First-principles data

Formula  Symmetry  System  experimental value  Method  Remark  E_f [eV atom⁻¹]
Ni7Si4  P-6m2  -  -  DFT-PBE  -  -0.47
cubic BAs  -  -  -  DFT-r2SCAN  -  -0.11
In₆AlBN₂P₆  #44  -  -  DFT-r2SCAN  -  -0.23
HfRuB  #189  -  -  DFT (LDA)  -  -0.82
Pt3Si2  Cmcm  -  -  MACE-MPA-0 (machine-learned potential)  -  -0.66
rh-In₂O₃  -  -  formation enthalpy -925.92 kJ/mol (α, 298 K)  SevenNet-l3i5+D3(BJ) (machine-learned potential)  -  -1.64
OsRuP₄  #14  -  -  DFT-PBE  doubtful: it includes the strain energy of another functional's geometry  -0.58
TiSiO₄  #109  -  -  DFT-r2SCAN  doubtful: it includes the strain energy of another functional's geometry  -2.96
VMoNi₄  #12  -  -  DFT (LDA)  doubtful: it includes the strain energy of another functional's geometry  -0.16
MoReS₄  #12  atomically thin sheet, layer number N = 1  -  DFT (LDA)  -  -0.80
ordered AgCl₀.₆Br₀.₄  #71  -  -  PET-OMAD-S (machine-learned potential)  -  -0.40
ordered PbS₀.₅Se₀.₅  #129  -  -  DFT (LDA)  -  -0.64
GaP  -  -  formation enthalpy -24.9 kcal/mol (sphalerite, 298 K, from cell with black phosphorus, emf)  PET-OMat-S (machine-learned potential)  -  -0.42
MnVO₃  #161  -  -  LAK  doubtful: it includes the strain energy of another functional's geometry  -2.51
AgCrTiS₄  #74  -  -  DFT-PBEsol  -  -0.85
alpha-PbO2-type GeO2  Pbcn  -  GeO2 (phase not stated): formation enthalpy -580 kJ/mol, or -2 eV/atom (298 K)  SevenNet-0 (machine-learned potential)  -  -1.62
ordered Ga₀.₅Al₀.₅N  #123  -  -  DFT-PBEsol  -  -0.75
Rb2AgInBr6  Fm-3m  -  -  DFT-PBEsol  -  -1.24
Cs4Bi2AsCl3  Cm  -  -  DFT-r2SCAN  -  -1.21
Bi₄Se₃SCl₄  #6  -  -  PBE+D3(BJ)  -  -0.74
NiAuSn6Bi2  C2  -  -  DFT-PBE  -  0.01
CeTe  Pm-3m  -  CeTe (Fm-3m): formation enthalpy -72 kcal/mol, or -1.56 eV/atom (298 K)  DFT (LDA)  -  -1.16
1T-TiTe₂  #164  -  formation enthalpy -50.9 kcal/mol  optB86b-vdW  doubtful: it includes the strain energy of another functional's geometry  -0.72
ZrSn₂S₆  #12  atomically thin sheet, layer number N = 1  -  rev-vdW-DF2  -  -0.80
BiSbSTe2  C2/m  sheet, 1 layer  -  PBE+D3  -  -0.23
γ-TiCu  -  -  formation enthalpy -0.115 eV/atom (powder, calorimetry)  BLYP  doubtful: it includes the strain energy of another functional's geometry  -0.14
TaAsP  #12  -  -  PET-OMAD-S (machine-learned potential)  -  -0.64
NaCl-type LaSb  -  -  formation enthalpy -70.8 kcal/mol (NaCl type)  rev-vdW-DF2  doubtful: it includes the strain energy of another functional's geometry  -1.28
HfMoN2  P-6m2  -  -  DFT-PBE  doubtful: it includes the strain energy of another functional's geometry  -0.93
Ti₂Nb₂C₃N  #139  -  -  MS2  doubtful: it includes the strain energy of another functional's geometry  -0.97
Hf₂ZrTiO₈  #82  -  -  DFT-PBE  -  -3.39
L12 YIn₃  -  -  -  DFT (LDA)  doubtful: it includes the strain energy of another functional's geometry  -0.49